DFT results

α-TeO2 (P41212) by HSE -> calculated band gap 4.14 eV [measured: band gap = 3.58 eV (powder, 295 K, diffuse reflectance)]
NaBaSb (F-43m) by r²SCAN -> formation energy -0.99 eV/atom
Ba1 Cu1 Fe1 O5 Y1 (P4mm, No. 99), -1% [001] uniaxial strain by HSE (remark: not the ground state) -> magnetic moment 0.67 μB/atom
Ba1 Sr2 Zn1 (P4/mmm, No. 123) by HSE -> volume 45.5 Å³/atom
orthorhombic HCl, pressure: 1 GPa by rVV10 -> lowest optical phonon at the zone centre (negative if imaginary) 78.69 cm⁻¹
Co2Pt2IrAl (P4mm), on the lattice of Co2Pt2NiAl by r²SCAN -> density of states within about 0.2 eV of the Fermi level 0.773 states/eV per atom, spin polarisation near the Fermi level -42.75 %, largest spin moment on one atom 2.118 μB
Ir1 La1 Zn1 (P-6m2, No. 187), +2.4% [1-100] uniaxial strain by HSE -> density of states within about 0.2 eV of the Fermi level 0.414 states/eV per atom, mean Fermi velocity 4.903 10⁵ m/s, energy relative to the unstrained cell -1.760 meV/atom, uniaxial stress, positive in tension -1.249 GPa
N (C2/c), +2% uniaxial strain along [001], other dimensions held by PET-OMAD-S+D3(BJ) (machine-learned potential) (remark: doubtful: it relaxed to a cell whose proportions differ from the given one's by over 8%) -> energy relative to the unstrained cell 0.437 meV/atom, uniaxial stress, positive in tension 0.079 GPa
Al5N2As3 (R3m), on the lattice of Ga5N2As3 by GGA-PBEsol -> density of states within about 0.2 eV of the Fermi level 0.093 states/eV per atom
Al1 Ir1 Ta1 Ti1 (F-43m, No. 216) by r2SCAN+SOC (remark: not the ground state) -> density of states within about 0.2 eV of the Fermi level 0.218 states/eV per atom, largest spin moment on one atom 1.600 μB, largest orbital moment on one atom, in size 0.009 μB
In1 O8 Sc1 W2 (P-3m1, No. 164) by DFT-LDA -> electron effective mass 1.16 m_e
Mn3Te4 (R-3m) by r2SCAN+rVV10 (remark: without LO-TO splitting) -> highest zone-center phonon 201 cm-1
Ag2 Mn1 S3 Se1 Si1 (Cm, No. 8) by LAK -> magnetic moment 0.62 μB/atom
MgRuSn (Pmmm) by r²SCAN -> density 6.630 g/cm³, mean distance to the nearest neighbour 2.694 Å, lattice constant a 3.040 Å, lattice constant b 4.370 Å, lattice constant c 4.600 Å, mean distance from the Sn site to its 4 nearest neighbours 2.662 Å
2H-BaNiO3 (P63/mmc), -3% uniaxial strain along [0001], other dimensions held by r²SCAN -> lowest optical phonon at the zone centre (negative if imaginary) 64.02 cm⁻¹
Al3 Ga2 (R-3m, No. 166) by GGA-PBEsol -> calculated band gap 0.00 eV
Ag2 Au2 La1 (Immm, No. 71) by PET-OMat-S (machine-learned potential) -> volume 22.2 Å³/atom
Ti2NbZn3 (P4/mmm) by r2SCAN+SOC -> density of states within about 0.2 eV of the Fermi level 0.861 states/eV per atom
F6 Mg1 Sn1 (Fm-3m, No. 225) by HSE -> formation energy -3.05 eV/atom
As1 Ni1 Pd1 (P-62m, No. 189) by GGA-PBEsol -> lowest optical phonon at the zone centre (negative if imaginary) 82.74 cm⁻¹
Cl1 Sb1 Se1 (C2/m, No. 12) by rVV10 -> volume 28.8 Å³/atom
Mo1 Nb1 Ti1 Zn1 (P4mm, No. 99) by r2SCAN+rVV10 -> formation energy -0.16 eV/atom
Cd2 Cu1 Ga1 Te4 (I-42m, No. 121) by HSE -> lattice constant a 6.290 Å, lattice constant c 12.69 Å, density 5.746 g/cm³, mean distance to the nearest neighbour 2.686 Å
Cu1 Ir1 Ti4 (P4/mmm, No. 123) by HSE (remark: without LO-TO splitting) -> highest zone-center phonon 362 cm-1